- rock-salt zirconium mononitride in Fm-3m: DFT-LDA average volume per atom 11.6 Å3/atom; vs experiment: volume = 11.99 Å³/atom (diffraction)
- cristobalite-type boron phosphate, pressure: 4 GPa: MACE-MPA-0 (machine-learned potential) average volume per atom 10.3 Å3/atom; vs experiment: BPO4 (I-4) at ambient pressure: volume = 10.38 Å³/atom (diffraction)
- antifluorite magnesium stannide, biaxially strained by +1% in the (001) plane: GGA-PBEsol average volume per atom 25.9 Å3/atom; vs experiment: unstrained Mg2Sn (Fm-3m): volume = 25.73 Å³/atom (diffraction)
- ordered Si0.5Ge0.25Sn0.25 in P-4m2: GFN1-xTB (tight binding) average volume per atom 24.9 Å3/atom
- fluorite-type purple gold, biaxially strained by -0.8% in the (110) plane: GGA-PBEsol average volume per atom 17.9 Å3/atom; vs experiment: unstrained AuAl2 (Fm-3m): volume = 18.00 Å³/atom (diffraction)
- B2 TiRu, pressure: 1.5 GPa: GGA-PBE average volume per atom 14.5 Å3/atom; vs experiment: TiRu (Pm-3m) at ambient pressure: volume = 14.42 Å³/atom (diffraction)
- BeSO4 in I-4: r²SCAN average volume per atom 11.7 Å3/atom; vs experiment: volume = 11.59 Å³/atom (diffraction)
- fcc Ca in Fm-3m, -1.5% biaxial strain in the (001) plane: GGA-PBEsol average volume per atom 40.1 Å3/atom; vs experiment: unstrained Ca (Fm-3m): volume = 43.93 Å³/atom (298 K, diffraction)